Computed values

Q: What does DFT (LDA) give for LiGdS₂ in R3̄m?
A: The maximum site-projected spin moment is 6.907 Bohr magnetons.

Task: estimate the DFT-r2SCAN result for MgCdRh8Zn4Ge2 in I4/mmm.
Answer: computed band gap Eg 0.00 eV

Q: What does DFT-PBEsol give for La₂SbO₂ in I4/mmm?
A: The density of states N(E) averaged over approximately EF ± 0.2 eV is 0.170 states/eV per atom.

Task: estimate the DFT-r2SCAN result for Fe₃RhTa₄ in P4/mmm.
Answer: formation enthalpy -0.12 eV per atom

In experiments on unstrained VScO4 (I41/amd), the optical gap is 3.49 eV (77 K, lowest band of the luminescence excitation spectrum).
Q: What does TASK give for zircon-type VScO₄ (-1.5% biaxial strain in the (110) plane)?
A: The computed band gap Eg is 3.58 eV.

In experiments on unstrained AgSbS2 (miargyrite, C2/c), the band gap is 1.7 eV.
Q: What does HSE06@PBE give for α-AgSbS2 in C2/c (+2.4% biaxial strain in the (100) plane)?
A: The computed band gap Eg is 2.20 eV.

Task: estimate the DFT-PBEsol result for Ta₄WCrZr₂C₈ in P1̄ (+1.5% biaxial strain in the (001) plane).
Answer: density of states N(E) averaged over approximately EF ± 0.4 eV 0.358 states/eV per atom, spin polarisation near the Fermi level 3.40 %, maximum site-projected spin moment 1.865 Bohr magnetons, strain energy per atom 9.667 meV/atom and mean in-plane stress (negative in compression) 9.141 GPa

Q: What does DFT-r2SCAN give for Ni₃CoV₃Si₅ in R3m?
A: The density of states N(E) averaged over approximately EF ± 0.4 eV is 0.340 states/eV per atom, the spin polarisation near the Fermi level is -0.12 % and the maximum site-projected spin moment is 1.030 Bohr magnetons.

Q: What does DFT-PBEsol give for BaLaTi2O6 in P4/mmm?
A: The density of states N(E) averaged over approximately EF ± 0.2 eV is 0.257 states/eV per atom.

Measurements on CaO (Fm-3m) find a band gap of 7.0 eV.
Q: What does DFT-HSE06 give for CaO in P6₃mc?
A: The computed band gap Eg is 4.77 eV.

Task: estimate the DFT-PBEsol result for TiReCo4 in F-43m.
Answer: magnetization M 0.33 μ_B/atom

Q: What does DFT-PBEsol give for Bi₂Ca₂KCs in P4mm?
A: The V/N is 42.0 Å^3/atom.

Task: estimate the DFT (LDA) result for AlMn₂B₂ MAB phase (spins parallel).
Answer: magnetization M 0.00 μ_B/atom

Task: estimate the DFT-HSE06 result for Y₂SiCrO₈ in I4̄ (on the lattice of Y2SiMoO8).
Answer: avg. NN distance rNN 1.770 Å and average Cr-site bond length (4 nearest neighbors) 1.638 Å

Q: What does DFT-r2SCAN give for Rh₅Os₄ in I4/mmm (on the lattice of Os4Pt5)?
A: The elastic stiffness constant C33 is 423.9 GPa, the elastic stiffness constant C44 is 193.6 GPa, the Poisson's ratio (Voigt–Reuss–Hill average) is 0.224, the longitudinal wave speed cL in a polycrystal is 5.321 km/s, the polycrystalline transverse sound velocity is 3.175 km/s and the Debye temperature (elastic) is 426.7 K.

Q: What does DFT-r2SCAN give for Co₅CuMo₂ in Amm2 (remark: doubtful: a missing or small moment may come from starting with too little spin, or none)?
A: The density of states N(E) averaged over approximately EF ± 0.2 eV is 0.755 states/eV per atom.

Task: estimate the DFT-r2SCAN result for Au₂Ge in Fm3̄m.
Answer: density of states N(E) averaged over approximately EF ± 0.2 eV 0.373 states/eV per atom, average electron speed at the Fermi level 10.93 10⁵ m/s, G_VRH 12.42 GPa, Young's modulus E in the Hill approximation 35.86 GPa, elastic stiffness constant C11 118.9 GPa and elastic stiffness constant C12 99.56 GPa

Task: estimate the DFT-PBEsol result for CuV₃Ti₂ in R3̄m.
Answer: lowest zone-center optical phonon frequency (negative if imaginary) 115.7 cm⁻¹

Task: estimate the DFT-HSE06 result for Hf3Pt2CoAl3 in P-62m.
Answer: formation enthalpy -0.92 eV per atom

Q: What does SG4 give for Zn₃Hg₃Se₄Te₂ in Cm (-1.6% biaxial strain in the (100) plane)?
A: The computed band gap Eg is 0.00 eV.

Q: What does DFT-PBEsol give for double perovskite WCdBa₂O₆?
A: The ρ_calc is 7.652 g/cm³, the avg. NN distance rNN is 2.160 Å, the lattice parameter a is 8.334 Å and the average Cd-site bond length (6 nearest neighbors) is 2.245 Å.

Q: What does DFT-r2SCAN give for Mg₃Cd₂Te₅ in I4̄m2?
A: The V/N is 34.3 Å^3/atom.

Q: What does DFT-PBEsol give for L12 NbCo3 in Pm-3m (-0.8% uniaxial strain along [001])?
A: The density of states N(E) averaged over approximately EF ± 0.2 eV is 0.935 states/eV per atom, the average electron speed at the Fermi level is 2.704 10⁵ m/s, the strain energy per atom is 0.660 meV/atom and the uniaxial tensile stress (negative in compression) is -2.268 GPa.

Q: What does PBEsol+DMFT give for 1T-TiTe₂ (+1% uniaxial strain along [11-20])?
A: The maximum dynamically screened moment of a d shell in the paramagnetic state is 0.120 Bohr magnetons, the largest instantaneous d-shell magnetic moment is 1.544 Bohr magnetons and the quasiparticle mass enhancement is 1.152.

Q: What does DFT-HSE06 give for Al4SiO8 in C2/m (-1.2% biaxial strain in the (001) plane)?
A: The longest Si bond length in the first coordination shell is 1.838 Å and the strain component in the direction normal to (001) is 0.723 %.

Task: estimate the DFT-PBEsol result for ReRbF₆ in R3̄ (on the lattice of CsReF6) (remark: doubtful: the average over energy may be far from the value at the Fermi level itself, and can even change the other way).
Answer: density of states N(E) averaged over approximately EF ± 0.2 eV 1.004 states/eV per atom

Task: estimate the mBEEF result for Ag₃RhSr₄ in R3̄m (on the lattice of Ca4RhAg3).
Answer: computed band gap Eg 0.00 eV

Q: What does DFT-r2SCAN give for Cu₆NbTi₅ in Immm (on the lattice of Ti5NbIr6)?
A: The avg. NN distance rNN is 2.601 Å and the average Cu-site bond length (13 nearest neighbors) is 2.817 Å.

Q: What does BEEF-vdW give for SrBa₃Ge₂O₈ in Amm2 (+4.5% shear strain between [100] and [010])?
A: The hole effective mass mh* harmonically averaged over directions is 2.338 m_0, the strain energy per atom is 4.684 meV/atom and the σ_shear is 2.219 GPa.

Task: estimate the PBEsol+DMFT result for WV₂CrN₄ in P6̄m2 (+3% uniaxial strain along [0001], other dimensions held).
Answer: maximum dynamically screened moment of a d shell in the paramagnetic state 0.719 Bohr magnetons, largest instantaneous d-shell magnetic moment 2.071 Bohr magnetons and quasiparticle mass enhancement 1.425

Q: What does SevenNet-l3i5 (machine-learned potential) give for Ni3GeS4 in Pmm2?
A: The G_VRH is 18.96 GPa, the Young's modulus E in the Hill approximation is 53.12 GPa, the Poisson's ratio (Voigt–Reuss–Hill average) is 0.401, the longitudinal wave speed cL in a polycrystal is 4.980 km/s, the polycrystalline transverse sound velocity is 2.024 km/s and the Debye temperature (elastic) is 265.8 K.

Task: estimate the DFT-r2SCAN result for CoPd₂Mn in I4/mmm.
Answer: V/N 14.0 Å^3/atom